DFT results

crystal & space group & case & functional & remark & result & measured \\
\hline
Nb$_{5}$TaC$_{3}$ & R3 & V$_\text{Ta}^{0}$, periodic cell with 36 atoms & HISS & - & density of states within about 0.4 eV of the Fermi level 0.325 states/eV per atom & - \\
HfGeO$_{4}$ & P2$_{1}$2$_{1}$2 & - & MACE-MPA-0 (machine-learned potential) & - & volume 10.9 Å³ per atom & HfGeO4 (I41/a): volume 10.34 Å³/atom (diffraction) \\
In2Ga2S3Se & Cm & sheet, 1 layer & rev-vdW-DF2 & doubtful & electron affinity 4.63 eV & - \\
Ca2BN2F & Pnma & Ni substituting for B, 1 in 8 & r2SCAN+rVV10 & - & substitution energy 5.08 eV & - \\
Zn$_{2}$GeSiN$_{4}$ & Pm & Ge$_\text{Zn}^{0}$ (4-fold site), supercell size: 32 atoms, reference: pure elements & r²SCAN & - & formation energy 2.87 eV & - \\
BaMgAgGa & R3m & - & GGA-PBEsol & - & density of states within about 0.4 eV of the Fermi level 0.632 states/eV per atom & - \\
HfScBa$_{2}$O$_{6}$ & Fm-3m & Sc$_\text{i}^{0}$, supercell size: 30 atoms, reference: pure elements & r²SCAN & - & formation energy -6.29 eV & - \\
Ga$_{3}$BN$_{2}$As$_{2}$ & Cm & V$_\text{Ga}^{0}$ (site 3 of 3), supercell size: 32 atoms, reference: pure elements & LDA & doubtful: it includes the strain energy of another functional's geometry & formation energy 1.08 eV & - \\
Ag$_{2}$H$_{2}$OFI & P2$_{1}$ & V$_\text{Ag}^{0}$ (7-fold site), periodic cell with 28 atoms & HSE06 & - & theoretical widest gap near the Fermi level 2.414 eV; theoretical gap between filled and empty levels 0.000 eV & - \\
Ta$_{6}$CN$_{5}$ & Amm2 & - & PET-MAD-S 1.6 (machine-learned potential) & - & transverse speed of sound in a polycrystal 3.456 km/s; elastic Debye temperature 504.8 K & - \\
SrRaBr$_{4}$ & R-3m & V$_\text{Ra}^{0}$, periodic cell with 24 atoms & DD-RSH-CAM & doubtful: a hybrid seldom loses a moment, so this one has probably kept a false state from its start & theoretical widest gap near the Fermi level 5.572 eV; net spin moment of the cell 0.000 μB; largest spin moment on one atom 0.001 μB & - \\
SnIrU & P-62m & Fe$_\text{Ir}$ (next to 6 Sn and 3 U), doped with 16.7% iron & GGA-PBEsol & - & lattice constant a 7.226 Å; lattice constant c 3.990 Å; mean distance from the doped site to its 9 nearest neighbours 2.752 Å; change in volume per atom -1.738 % & - \\